First-principles data

Tl [P63/mmc] (+0.5% biaxial strain in the (0001) plane) was studied in PET-OMAD-S (machine-learned potential), where its mean atomic volume equals 28.6 Å^3/atom. In experiments on unstrained Tl (P63/mmc), the volume is 28.57 Å³/atom (297 K, diffraction).
La3TaO7 [C2221, orthorhombic] was studied in r2SCAN+rVV10 (remark: doubtful: it includes the strain energy of another functional's geometry), where its E_f equals -3.75 eV/atom.
Hf2MoTiO8 [P-42m, tetragonal] was studied in GGA-PBE, where its maximum local spin moment equals 1.537 μB.
YSc2InN4 [I-4m2, tetragonal] was studied in GGA-PBEsol, where its softest optical mode frequency at q = 0 (negative if unstable) equals 136.9 1/cm.